Simulation summary

Al3NP2 (space group P3m1)
functional: PBE0
computed bandgap energy: 1.55 eV

TiWO₄ (titanium tungsten oxide) (space group Cmmm)
functional: HSE06
computed bandgap energy: 0.00 eV

CsCl-type ClTl
functional: RPBE
computed bandgap energy: 2.04 eV
measured: band gap = 3.2 eV (single crystal, luminescence excitation spectra)

HfTe2 (space group P-3m1), at 4 GPa
functional: r²SCAN+rVV10
computed bandgap energy: 0.00 eV

BaTe2 (space group I4/mcm), -1% biaxial strain in the (001) plane
functional: PBE0
computed bandgap energy: 1.50 eV

PdSeS (space group Pca21), -1.5% biaxial strain in the (001) plane
functional: LAK
computed bandgap energy: 0.00 eV
measured: unstrained PdSeS (alloy, Pbca): band gap = 0.65 eV

O₅Se₄W₃ (space group Amm2), under 1 GPa
functional: LDA
computed bandgap energy: 0.00 eV

Lu-Ga compound LuGa₃ (space group Pm3̄m)
functional: PBE
computed bandgap energy: 0.00 eV
measured: band gap = 0 eV (a metal, no gap)

TaC (space group P63/mmc), at 10 GPa
functional: PBEsol
computed bandgap energy: 0.00 eV

wurtzite AlP
functional: PBE0@PBE
computed bandgap energy: 3.32 eV
measured: AlP (phase not stated): band gap = 2.45 eV (approximate)

SrPbTi₂O₆ (strontium lead titanium oxide) (space group P4/mmm)
functional: PBEsol
computed bandgap energy: 1.91 eV
measured: Pb0.5Sr0.5TiO3 (alloy): optical gap = 3.55 eV (film)

Sr₃Ti₂SnO₉ (strontium titanium tin oxide) (space group P3̄m1)
functional: revPBE
computed bandgap energy: 2.55 eV

GaAlSb₂ (gallium aluminum antimonide) (space group C2/m), +2% biaxial strain parallel to (001)
functional: PBE
computed bandgap energy: 0.00 eV

Zr2GeSiO8 (space group I-4)
functional: PBEsol
computed bandgap energy: 4.08 eV

C₂In₄SeTe (space group R3m)
functional: HSE06
computed bandgap energy: 0.23 eV

Pb₃ZrTi₂O₉ (lead zirconium titanium oxide) (space group P4/mmm)
functional: B3LYP
computed bandgap energy: 3.24 eV

MgTiNi2Bi2 (space group R3m), +1% biaxial strain in the (0001) plane
functional: LDA
remark: doubtful: the gap is so narrow that the bands may be crossed or inverted
computed bandgap energy: 0.12 eV

InGaAsCl (space group R3m)
functional: rev-vdW-DF2
computed bandgap energy: 0.90 eV

cubic perovskite CaO₃Ti
functional: PBEsol
computed bandgap energy: 1.86 eV
measured: CaO3Ti (Pnma): band gap = 3.4 eV (single crystal)

Ta2Mo2Ge3Si5 (space group Amm2)
functional: PBEsol
computed bandgap energy: 0.00 eV

Sb₂SeTe₂, two-dimensional (2D) nanosheet
functional: HSE06@PBE
computed bandgap energy: 1.32 eV

Hf₃N₄ (hafnium nitride) (space group Fd3̄m)
functional: HSE06@PBE
computed bandgap energy: 2.06 eV
measured: Hf3N4 (cubic Th3P4 type, I-43d): band gap = 1.8 eV (nearly direct; spectroscopy combined with theory, soft X-ray spectroscopy)

diamond cubic Si
functional: PBEsol
computed bandgap energy: 0.47 eV
measured: band gap = 1.12 eV (diamond structure)

Cd-Sn compound Cd₅Sn (space group R32)
functional: revPBE
computed bandgap energy: 0.00 eV

Ge₂Se₃Sn₂Te (space group Pm), +2.25% shear deformation between [010] and [001]
functional: HSE06@PBE
computed bandgap energy: 0.99 eV

ScInO₃ (scandium indium oxide) (space group R3c)
functional: PBEsol0
computed bandgap energy: 5.10 eV

Au-Cu compound Au₂Cu (space group P3̄m1), (0001) in-plane biaxial strain of +1.5%, no out-of-plane cell relaxation
functional: r²SCAN+D4
computed bandgap energy: 0.00 eV

ScInN₂ (scandium indium nitride) (space group P4/mmm), +1% [001] uniaxial strain
functional: HSEsol
computed bandgap energy: 1.69 eV

CoPdSbAs (space group Pmm2), +2.4% biaxial strain in the (001) plane, other dimensions held
functional: WC
computed bandgap energy: 0.00 eV

Dion–Jacobson Ca₂Nb₃O₁₀Rb
functional: HSE06@PBE
computed bandgap energy: 3.55 eV

Mo₂S₂SeTe (space group P3m1), +1% [112̄0] uniaxial strain
functional: HSE06@PBE
computed bandgap energy: 0.76 eV

NaZnP (sodium zinc phosphide) (space group P4/nmm)
functional: HSE06
computed bandgap energy: 1.81 eV